DFT results

Fe1 Mg1 Ni1 Se4 Sn1 (Pmmm) by r2SCAN+rVV10 -> average volume per atom 21.5 A^3/atom
N3 Ta1 Ti1 (C2/m) by DFT-r2SCAN -> average volume per atom 12.5 A^3/atom
Ga1 Ge1 O3 (P-31m) by DFT-r2SCAN -> average volume per atom 12.4 A^3/atom
iron trifluoride (FeF3) (C2) by r2SCAN+U -> average volume per atom 13.3 A^3/atom [measured: FeF3 (R-3c): volume = 12.98 Å³/atom (diffraction)]
B3 Fe5 Mn1 (P4/mbm) by DFT-r2SCAN -> average volume per atom 9.3 A^3/atom
Mo5Si2 (Pmmm) by DFT-r2SCAN -> average volume per atom 14.5 A^3/atom
Mg4TeSe3 (R3m) by r2SCAN+rVV10 -> average volume per atom 27.8 A^3/atom
Co1 Fe1 Nb2 (P2) by DFT-r2SCAN -> average volume per atom 14.8 A^3/atom
C1 Co6 Pt2 (Fm-3m) by DFT-r2SCAN -> average volume per atom 11.2 A^3/atom
MgAg4Bi2 (R-3m) by r2SCAN+rVV10 -> average volume per atom 21.5 A^3/atom
Mo3GaC2 (P63/mmc), no spin by DFT-r2SCAN -> average volume per atom 12.1 A^3/atom
Os1 Pd1 S3 (P63/mmc) by r2SCAN+rVV10 -> average volume per atom 17.8 A^3/atom
Al1 B4 Cr4 (Immm), spin-unpolarized by DFT-r2SCAN -> average volume per atom 8.8 A^3/atom
Co1 Mo1 Ni1 S4 (P-42m) by r2SCAN+rVV10 -> average volume per atom 19.0 A^3/atom
Ag3 Br6 Lu1 (P2/m) by r2SCAN+rVV10 -> average volume per atom 27.9 A^3/atom
Mg5 P2 Si1 (P21/c) by r2SCAN+rVV10 -> average volume per atom 21.5 A^3/atom
Ag4 Ba1 O3 (Pbcm) by r2SCAN+rVV10 -> average volume per atom 17.7 A^3/atom
C1 Cr1 Ni1 (Pnma), spin-unpolarized by DFT-r2SCAN -> average volume per atom 9.2 A^3/atom
C3 P1 Y5 (R3) by DFT-r2SCAN -> average volume per atom 19.0 A^3/atom
NiAl3O5 (Pmmm) by r2SCAN+U -> average volume per atom 10.9 A^3/atom
BST 50/50 (BaSrTi2O6) (P4/mmm) by B3LYP -> average volume per atom 12.6 A^3/atom
Ga5C4 (P63/mmc) by DFT-r2SCAN -> average volume per atom 12.4 A^3/atom
Co1 Ru3 (P63/mmc) by DFT-r2SCAN -> average volume per atom 12.8 A^3/atom
C3 Hf4 S2 V1 (P-3m1) by DFT-PBEsol -> average volume per atom 13.4 A^3/atom